| crystal | space group | system | method | remark | result | experimental value |
|---|---|---|---|---|---|---|
| CuLa2Si | P4/mmm, no. 123 | (1 1 0) surface plane, 7.7 Å film | DFT (PBE) | - | density of states within about 0.2 eV of the Fermi level 0.942 states/eV per atom | - |
| zinc-blende GaSb | F-43m | - | PET-OMat-S+D3(BJ) (machine-learned potential) | - | formation energy -0.09 eV per atom | formation enthalpy -41.86 kJ/mol (298 K) |
| ordered In0.5Ga0.5Sb | P3m1, no. 156 | (11-20) surface plane, 6.8 Å film | hybrid DFT (HSE06) | - | electron affinity 4.19 eV | - |
| Ge2BiSb3Te4Se4 | Cm, no. 8 | - | PET-OMat-S (machine-learned potential) | - | formation energy -0.10 eV per atom | - |
| SnSi5Ge5C | Pm, no. 6 | - | PET-MAD-S 1.6 (machine-learned potential) | - | shear modulus (Hill average) 47.87 GPa; Young's modulus (Hill average) 120.1 GPa; highest zone-centre vibration of the computed cell 608.6 cm⁻¹; energy of mixing from SnSi5Ge6 and SnSi5C6 in the Pm structure 198.9 meV/atom | - |
| ordered GeS0.5Se0.5 | P21/m, no. 11 | - | rev-vdW-DF2 | - | mean spacing of the layers 5.375 Å | - |
| alpha-quartz silicon(IV) oxide | P3121, no. 152 | (10-10) surface plane, 10.0 Å film | DFT-LDA | - | electron affinity 4.01 eV | SiO2 (phase not stated): electron affinity 0.9 eV |
| GaAlN2 | P3m1 | neutral Ga vacancy (site 1 of 2), 32-atom cell | DFT (PBE) | doubtful: the moment doesn't fit the electron count, so bands are partly filled on this k-mesh | net spin moment of the cell 2.794 μB; largest spin moment on one atom 0.237 μB | - |
| ordered Ge0.5Si0.5O2 | I-4, no. 82 | Al-for-Si substitution, under +2.25% of biaxial strain in the (001) plane, 1 in 4 | PBE+D3 | - | net spin moment of the cell 1 μB; largest spin moment on one atom 0.124 μB | - |
| zinc blende cadmium(II) telluride | F-43m, no. 216 | - | SevenNet-l3i5+D3(BJ) (machine-learned potential) | - | volume 34.7 Å³ per atom | volume 34.01 Å³/atom (diffraction) |
| TiWGa6 | C2/m | (010) surface, 9.5 Å film | DFT (r2SCAN) | doubtful: it includes the strain energy of another functional's geometry | surface energy 1.50 J/m² | - |
| Ti3CN2 | C2/c, no. 15 | (0 1 0) surface plane, 9.0 Å film | DFT (PBE) | - | work function 3.32 eV | - |